Simulation summary

When TaB2 (P6/mmm) is measured, the volume is 8.93 Å³/atom (diffraction). DFT-r2SCAN gives TaB2 (space group R-3m, No. 166) a volume of 10.5 Å3/atom.

DFT-PBEsol gives Na3SbTe3 (space group R3m, No. 160) a density of 4.214 g/cm³, an average nearest-neighbor distance of 2.949 Å, an a-axis lattice constant of 11.24 Å, a c-axis length of 6.197 Å and an average Na-site bond length (7 nearest neighbors) of 3.417 Å.

PET-OMAD-S (machine-learned potential) gives CaAl2SiSn (space group P3m1, No. 156) (remark: without LO-TO splitting) a highest optical phonon frequency at Γ of 330 cm-1.

In experiments on LaCuO2 (R-3m), the volume is 18.10 Å³/atom (diffraction). DFT-PBEsol predicts that LaCuO2 (space group C2/m, No. 12) has a volume of 17.7 Å3/atom.

DFT-HSE06 gives YNiB2 (space group Amm2, No. 38) (+2.25% [100] uniaxial strain) a volume of 13.8 Å3/atom.

DFT-PBEsol gives ordered In0.5Al0.5 (space group Pmmn, No. 59) (remark: doubtful) a D(E) averaged from about 0.2 eV below to about 0.2 eV above E_F of 0.439 states/eV per atom and an average Fermi velocity of 9.423 10⁵ m/s.

optB86b-vdW predicts that Hf2ZnN (space group R-3m, No. 166) (+1.2% (0001) biaxial strain) has a volume of 15.5 Å3/atom.

HISS predicts that NbMoB2 (space group Pmc2_1, No. 26) has a calculated bandgap energy of 0.00 eV.

DFT-PBEsol predicts that Ag3NbS2TeSe (space group Cm, No. 8) (+2% (001) biaxial strain) (remark: without LO-TO splitting) has a highest optical phonon frequency at Γ of 389 cm-1.

DFT-r2SCAN gives Ta2PdAuAl2 (space group C2/m, No. 12) (remark: without LO-TO splitting) a highest optical phonon frequency at Γ of 489 cm-1.

N12 predicts that SrAg2Se2 (space group P-3m1, No. 164) (remark: doubtful) has a mean high-frequency relative permittivity of 9.319 and a direction-averaged n(0) of 3.053.

DFT-r2SCAN predicts that Nb8Ag (space group I4/mmm) (-1% biaxial strain in the (001) plane) has a volume of 17.8 Å3/atom.

DFT-PBEsol gives δ-NbNi3 (remark: without LO-TO splitting) a highest optical phonon frequency at Γ of 271 cm-1.

DFT-PBEsol gives MgYInSiO6 (space group R3, No. 146) a mean high-frequency relative permittivity of 4.349, a direction-averaged n(0) of 2.086 and an optical anisotropy Δn (n_e − n_o) of -0.052.

DFT-PBEsol predicts that Ca2CdP2 (space group P3m1, No. 156) (remark: without LO-TO splitting) has a highest optical phonon frequency at Γ of 317 cm-1.

LDA+SOC gives Nb4W (space group I4/m) a D(E) averaged from about 0.2 eV below to about 0.2 eV above E_F of 1.120 states/eV per atom.

PET-OMAD-S (machine-learned potential) gives ordered Hf0.75Ti0.25C (space group Pm-3m, No. 221) a softest optical mode frequency at q = 0 (negative if unstable) of 137.7 cm-1.

Experiment gives unstrained BaCu2GeS4 (P3121) a band gap of 2.47 eV (powder). revPBE0 gives BaCu2GeS4 (space group P3_121, No. 152) (+1.6% (0001) biaxial strain) a calculated bandgap energy of 3.14 eV.

rVV10 gives LiTeO3F (space group C2/m, No. 12) (remark: without LO-TO splitting) a highest optical phonon frequency at Γ of 819 cm-1.

DFT-r2SCAN predicts that MgZn4Se3Te2 (space group Cm) (-1% biaxial strain in the (001) plane) has a longest Zn–neighbour distance in the first coordination sphere of 2.637 Å and a perpendicular strain ε_⊥ along the (001) normal of 0.985 %.

PET-OMAD-S (machine-learned potential) gives HfRuC (space group P-62m, No. 189) a softest optical mode frequency at q = 0 (negative if unstable) of 130.3 cm-1.

DFT-r2SCAN predicts that Ge2Si5C (space group Cmm2) has a volume of 18.0 Å3/atom.

DFT (LDA) predicts that La2CoNiSe6 (space group R-3, No. 148) has a volume of 20.3 Å3/atom.

r²SCAN+D3(BJ) gives Zr2Ti2Se7S (space group Cm) a formation energy per atom of -1.45 eV per atom.

DFT-HSE06 gives Fr2CuAgO4 (space group Amm2, No. 38) (remark: without LO-TO splitting) a highest optical phonon frequency at Γ of 655 cm-1.

Experimentally, SrAl2O4 (P21) has a band gap of 6.5 eV. AM05 predicts that SrAl2O4 (space group P21/m) has a calculated minimum direct energy gap of 4.840 eV.

DFT-HSE06 predicts that HgZn3TeSe3 (space group Pm, No. 6) has a volume of 26.0 Å3/atom.

PBEsol+SOC gives FeCo4Mn (space group P6/mmm) (remark: doubtful) a D(E) averaged from about 0.2 eV below to about 0.2 eV above E_F of 1.023 states/eV per atom, a largest single-site spin moment (m_max) of 2.818 μB and a maximum on-site orbital magnetic moment (absolute value) of 0.047 μB.

DFT (LDA) predicts that Ba2CuZn (space group R3m, No. 160) has a volume of 33.6 Å3/atom.

DFT (LDA) gives Be4SeO3 (space group P-43m) a m_e* of 0.44 m_0.

DFT-HSE06 gives MgLi2SnSSe3 (space group Cm, No. 8) (remark: doubtful) a reciprocal of the direction-averaged inverse hole effective mass of 0.636 m_0.

DFT-r2SCAN predicts that MgIn2Se2S2 (space group P1) has a density of 4.150 g/cm³, an average nearest-neighbor distance of 2.502 Å, an a-axis lattice constant of 5.745 Å, a unit-cell edge length b of 5.797 Å, a c-axis length of 6.981 Å and an average distance between Se and its 3 nearest neighbours of 2.593 Å.